First-principles data

* B1 Co1 H2 Na1 O9 P2 (space group P21/c): r²SCAN+U Co quadrupolar coupling magnitude 90.4 MHz, highest-frequency Co NQR line 18.4 MHz, V_zz(B) 0.37 ×10²¹ V/m², quadrupole asymmetry parameter for boron 0.97, B quadrupolar coupling magnitude 0.359 MHz, highest-frequency B NQR line 0.206 MHz
* In7 La3 (space group Cmmm): r²SCAN reflectivity at 450 nm 65 %, reflectivity at 550 nm 70 %, reflectivity at 633 nm 70 %, reflectivity at 650 nm 70 %
* Na2 O8 P1 W1 Yb1 (space group Ibca): r²SCAN valence-band effective DOS at 300 K 1.3e+21 per cm³, VB1–VB2 splitting in the spin channel of the VBM 0.00 eV, separation of the valence-band edges of the two spin channels 0.35 eV
* Pu1 Rb1 Rh1 S3 (space group P21/m): r²SCAN+rVV10 computed energy gap including spin-orbit interaction 0.00 eV
* Cu3 Sr3 Zn1 (space group Cmcm): r²SCAN elastic constant C44 18.9 GPa, elastic constant C55 23.8 GPa, elastic constant C66 18.3 GPa
* Co5RuGa6 (space group Cmmm): r²SCAN 3d-projected local density of states at the Fermi level per eV per cobalt atom 0.29, 4d-projected local density of states at the Fermi level per eV per ruthenium atom 0.29, 4s-projected local density of states at the Fermi level per eV per gallium atom 0.006, 4p-projected local density of states at the Fermi level per eV per gallium atom 0.081
* FeUCl6 (space group C2/m): r²SCAN+U+rVV10 hole mass 15° off [10−1] 9.6 m_e, hole mass 15° off [101] 42 m_e
* Ni3Ti-type ZrPd3: r²SCAN G-modulus 85.1 GPa, tensile modulus 222 GPa, negative ratio of transverse to axial strain 0.30, density ρ 10.7 g/cm³, bulk modulus −V(∂P/∂V) 187 GPa, A_U 0.09
* Bi1 Cu2 O6 V1 (space group P-1): HSE06 maximum absolute local magnetic moment on Cu (atomic-sphere integration) 0.75 Bohr magnetons
* Pd2 Y1 Zn1 (space group P63/mmc): r²SCAN perceptual lightness L* 74, CIE a* 7, CIELAB b* 4, C*_ab 9
* La1 Sc6 Y1 (space group P-6m2): r²SCAN volume 27.5 Å^3/atom
* S1 Sc3 Se2 (space group Immm): r²SCAN reflectivity at 450 nm 12 %, reflectivity at 550 nm 48 %, reflectivity at 633 nm 63 %, reflectivity at 650 nm 64 %
* Au4 Y1 Zn2 Zr1 (space group P4/mmm): r²SCAN imaginary part of the interband dielectric function at 3 eV 10, imaginary part of the interband dielectric function at 5 eV 8.1
* LuCo2CmO6 (space group Pmc21): r²SCAN+U mean Bader atomic volume of lutetium 11.2 Å3, mean Bader atomic volume of cobalt 7.2 Å3, average Bader volume of Cm 15.5 Å3, mean Bader atomic volume of oxygen 10.6 Å3
* Co2 Mg1 O8 V2 (space group C2/m): HSE06 computed band-gap energy 3.66 eV
* Cl6 Na1 Sr1 Y1 (space group P-31c): r²SCAN+rVV10 Bader partial charge averaged over Na sites 0.90 e, Bader partial charge averaged over Sr sites 1.63 e, Bader partial charge averaged over Y sites 2.18 e, Bader partial charge averaged over Cl sites -0.79 e
* Ga1 N5 O14 (space group I-4): r²SCAN+rVV10 energy above the ground-state hull 6 meV/atom, cohesive energy per atom 3.80 eV per atom, density ρ 2.51 g/cm³
* Ag3AuSe2 (space group R32): r²SCAN enthalpy of formation -0.11 eV per atom [measured: Ag3AuSe2 (I4132): formation enthalpy = -77 kJ/mol (at 298 K, by galvanic cell measurements)]
* 1T-TiS2: r²SCAN+rVV10 ΔE(VB1–VB2) 0.00 eV
* Ag1 Ge2 In1 O6 (space group C2/c): r²SCAN minimum Ge–O interatomic distance 1.71 Å, minimum In–O interatomic distance 2.04 Å, minimum Ag–O interatomic distance 2.40 Å
* Sr2RuNbO6 (space group I4/m): r²SCAN 4d-projected local density of states at the Fermi level per eV per strontium atom 0.024, 4d-projected local density of states at the Fermi level per eV per ruthenium atom 1.84, 4d-projected local density of states at the Fermi level per eV per niobium atom 0.071, 2p-projected local density of states at the Fermi level per eV per oxygen atom 0.11
* CaSnO3 (space group P21/c): r²SCAN compression modulus 129 GPa [measured: CaSnO3 (GdFeO3-type perovskite, Pnma): bulk modulus = 163 GPa (isothermal, from high-pressure compression)]
* Ba1 Co2 Sn8 (space group Cccm): r²SCAN compression modulus 58 GPa
* LuGaSe2 (space group R-3m): r²SCAN+rVV10 V_zz(Lu) 0.21 ×10²¹ V/m², quadrupole asymmetry parameter for lutetium 0.00, Lu quadrupolar coupling magnitude 18.1 MHz, highest-frequency Lu NQR line 3.88 MHz, V_zz(Ga) -0.52 ×10²¹ V/m², quadrupole asymmetry parameter for gallium 0.00